RbMgAs (P4/nmm) (on the lattice of RbMgSb) was studied in HSE06, where its theoretical E_g (direct) equals 1.229 eV, its C11 equals 37.61 GPa, its C12 equals -0.09 GPa, its C13 equals 0.74 GPa, its C33 equals -3.22 GPa and its C44 equals 9.61 GPa.
Within LDA, CaZnOTe (P63mc) (on the lattice of SrZnOTe) is found to have a theoretical E_g (direct) of 1.323 eV.
trigonal H8TiN2F6 (P-3m1, trigonal) was studied in DD-r²SCANH, where its theoretical E_g (direct) equals 10.35 eV and its median energy of optical excitations equals 18.61 eV.
Within PBEsol, tetragonal Ag2MgSiTe4 (I-42m, tetragonal) (under uniaxial strain of -1.5% in the [110] direction, other dimensions fixed) is found to have a theoretical E_g (direct) of 0.553 eV.
cubic Al2RuTi (F-43m, cubic) (+2.25% equibiaxial strain in (111), other strain components zero) was studied in ωB97X, where its theoretical E_g (direct) equals 4.395 eV.
Within GW (G0W0 from HSE06), BaMoS4 (I41/a) is found to have a theoretical E_g (direct) of 2.728 eV.
Within HSE06, monoclinic Ga2SrBaF10 (C2, monoclinic) is found to have a theoretical E_g (direct) of 8.236 eV.
Within HSE06, Bi2GeO5 (Cmc21) (+1% biaxial strain in the (100) plane) is found to have a theoretical E_g (direct) of 3.760 eV. In experiments on Bi2GeO5 (orthorhombic, Cmc21), the optical gap is 3.35 eV (powder, nanostructure, from absorption edge near 370 nm, nanosheet microflowers, UV-vis diffuse reflectance).
InTaO4 (Cmcm) (-2.4% biaxial strain in the (001) plane) was studied in r2SCAN, where its theoretical E_g (direct) equals 3.965 eV.
Within HSE06, wurtzstannite ZnCu2GeS4 (+0.8% uniaxial strain parallel to [010]) is found to have a theoretical E_g (direct) of 1.839 eV. Measurements on unstrained ZnCu2GeS4 (Pmn21) find a smallest direct gap of 2.38 eV (300 K, electrolyte electroreflectance).
Within LDA, tetragonal Rb2TeO2F4 (I4/m, tetragonal) is found to have a theoretical E_g (direct) of 3.242 eV.
Within N12, rhombohedral ordered AlAs0.75Sb0.25 (R3m, rhombohedral) (+2% uniaxial strain parallel to [0001]) is found to have a theoretical E_g (direct) of 0.694 eV.
orthorhombic GaInPAs (Pmm2, orthorhombic) (-1.6% (001) biaxial strain) was studied in M08-SO, where its theoretical E_g (direct) equals 2.786 eV.
Within revM06, tetragonal CFN (I4mm, tetragonal) is found to have a theoretical E_g (direct) of 9.662 eV.
monoclinic ordered RbTe0.75Se0.25 (Pm, monoclinic) was studied in M08-HX, where its theoretical E_g (direct) equals 3.967 eV.
Within PBEsol, cubic KSbF6 (Fm-3m, cubic) (+1.5% uniaxial strain parallel to [001]) is found to have a theoretical E_g (direct) of 5.345 eV.
triclinic C5H4N2O3Se2 (P-1, triclinic) (fixed C5H4N2O3S2 cell) was studied in r²SCAN+D3(BJ), where its theoretical E_g (direct) equals 2.367 eV.
orthorhombic Zn3MgSTe3 (Amm2, orthorhombic) (-1% uniaxial strain parallel to [100]) was studied in TPSSh, where its theoretical E_g (direct) equals 1.254 eV.
Within rVV10, triclinic C5H9Br4Hg2NO2 (P1, triclinic) (fixed C5H9Cl4Hg2NO2 cell) is found to have a theoretical E_g (direct) of 2.371 eV.
Within HSE06+D3(BJ), AlSiTe3 (C2/m) is found to have a theoretical E_g (direct) of 1.798 eV.
tetragonal HfCs2Br5I (I4mm, tetragonal) (+2% equibiaxial strain in (110), other strain components zero) was studied in PBEsol, where its theoretical E_g (direct) equals 2.706 eV.
Within HSE06+D3(BJ), orthorhombic C2H6Cl5SeTa (Cmc21, orthorhombic) is found to have a theoretical E_g (direct) of 3.245 eV.
LiAlO2 (P63/mmc) (at 12 GPa) was studied in HSE06, where its theoretical E_g (direct) equals 6.087 eV and its directional harmonic mean hole mass ⟨1/m_h*⟩⁻¹ equals 1.194 m₀.
BaMgF4 (Cmcm) was studied in LDA (VWN), where its theoretical E_g (direct) equals 6.992 eV. Measurements on BaMgF4 (Cmc21) find an optical gap of 9.5 eV (absorption onset from transmission and excitation spectra).